Simulation summary

r2SCAN+U run on Tl2Ni3F8 [C2/m, No. 12] finished: computed smallest direct gap = 4.18 eV, bandgap calculated with spin–orbit coupling (SOC) = 3.82 eV
HSE06 run on Ag2HgGeTe2S2 [C2, No. 5] finished: computed smallest direct gap = 1.05 eV, bandgap calculated with spin–orbit coupling (SOC) = 0.92 eV
r2SCAN+U run on Li4Co3Ti3Nb2O16 [Cm, No. 8] finished: computed smallest direct gap = 1.98 eV, bandgap calculated with spin–orbit coupling (SOC) = 1.96 eV
HSE06 run on stannite-type CZGS finished: computed smallest direct gap = 1.71 eV, bandgap calculated with spin–orbit coupling (SOC) = 1.69 eV, density = 4.32 g cm⁻³, E_compound − E_competing phases = 6 meV/atom; vs measured: band gap 2.25 eV (stannite, 300 K, direct), density 4.354 g/cm³ (stannite, 300 K, X-ray)
HSE06 run on Rb3AlO3 [C2/m, No. 12] finished: computed smallest direct gap = 4.29 eV
HSE06 run on SmP3O9 [C2221] (remark: 4f levels left out) finished: computed smallest direct gap = 7.57 eV
HSE06 run on Ba7TiN6 [Pbcn, No. 60] finished: computed smallest direct gap = 2.07 eV
HSE06 run on Sr2Ti3O8 [Cmm2, No. 35] finished: computed smallest direct gap = 3.74 eV, bandgap calculated with spin–orbit coupling (SOC) = 3.31 eV, density = 4.83 g cm⁻³, E_compound − E_competing phases = 39 meV/atom
r2SCAN+U run on NiTiWO6 [P42nm] finished: computed smallest direct gap = 2.40 eV, bandgap calculated with spin–orbit coupling (SOC) = 2.31 eV
HSEsol run on ordered Mg0.8Zn0.2Se [R3m, No. 160] finished: computed smallest direct gap = 2.95 eV, bandgap calculated with spin–orbit coupling (SOC) = 2.81 eV, density = 3.68 g cm⁻³, E_compound − E_competing phases = 34 meV/atom
HSE06 run on Zn2GeS4 [I-42m, No. 121] finished: computed smallest direct gap = 3.61 eV
HSE06 run on NaV2O4 [Pmmn, No. 59] finished: computed smallest direct gap = 0.99 eV
HSE06 run on RbZnAuS2 [Cccm] finished: computed smallest direct gap = 2.78 eV
HSE06 run on Ho3ScO6 [R-3, No. 148] (remark: 4f levels left out) finished: computed smallest direct gap = 6.09 eV, bandgap calculated with spin–orbit coupling (SOC) = 6.07 eV
HSE06 run on Sr3Ir2O7 [P2/c] finished: computed smallest direct gap = 1.34 eV; vs measured: Sr3Ir2O7 (I4/mmm): smallest direct gap 0.3 eV (single crystal, 10 K, optical conductivity from ab-plane reflectivity)
HSE06 run on Rb2Cd2Si2O7 [P-31m, No. 162] finished: computed smallest direct gap = 4.80 eV
HSE06 run on InAsTe3 [R3m] finished: computed smallest direct gap = 1.42 eV
HSE06 run on Ga2SiS [I-42d] finished: computed smallest direct gap = 2.18 eV, bandgap calculated with spin–orbit coupling (SOC) = 2.07 eV, density = 3.82 g cm⁻³, E_compound − E_competing phases = 60 meV/atom
r2SCAN run on Ge2Te3 [C2, No. 5] finished: computed smallest direct gap = 1.14 eV
r2SCAN+rVV10 run on ordered SnTe0.25S0.75 [P-1, No. 2] finished: computed smallest direct gap = 0.96 eV
HSE06 run on PbSi3Te4 [R3m, No. 160] finished: computed smallest direct gap = 0.78 eV
r2SCAN run on ordered Hf0.5Zr0.5O2 [P-4m2, No. 115] finished: computed smallest direct gap = 4.93 eV
HSE06 run on GdSbTe3 [R3m, No. 160] finished: computed smallest direct gap = 1.22 eV
HSE06 run on K3SiF7 [P4/mbm] finished: computed smallest direct gap = 8.58 eV